Crystal	Space group	System	Theory	Computed smallest direct gap [eV]	measured
hexagonal ordered GaSe0.5S0.5	P-6m2	uniaxial strain ε = -2% along [1-100]	HSE06@PBE	2.002	-
wurtzite lithium fluoride	-	biaxially strained by +2% in the (11-20) plane	GW (G0W0 from PBE)	11.95	unstrained LiF (Fm-3m): band gap = 13.6 eV (direct, at zone centre)
orthorhombic indium sesquioxide	Pbcn	-	DFT (PBE)	0.767	In2O3 (cubic, Ia-3): band gap = 2.8 eV
trigonal C6GeSi5	P3m1	-	GFN1-xTB (tight binding)	3.059	-
tetragonal ordered CdSe0.5S0.5	P-4m2	biaxially strained by -0.75% in the (001) plane	DFT (PBEsol)	0.670	-
tetragonal AgAuO8Re2	I-4	-	HSE06@PBE	2.516	-
monoclinic H2NaO2Rb	Pm	-	DFT (PBE)	2.662	-
cubic calcium tin oxide	Pm-3m	at the lattice parameters of CaTiO3	WC	4.421	-
monoclinic CuILi2S3Te	Cm	-	PBE0	2.976	-
cubic PbHfO3	Pm-3m	at 16 GPa	r2SCAN meta-GGA	2.953	PbHfO3 (perovskite, Pbam) at ambient pressure: band gap = 3.4 eV (optical measurement)
monoclinic CdPb4Se3Te2	Cm	-	HSE06 hybrid DFT	1.112	-
cubic Ca3O4Zn	Pm-3m	-	revPBE	1.207	-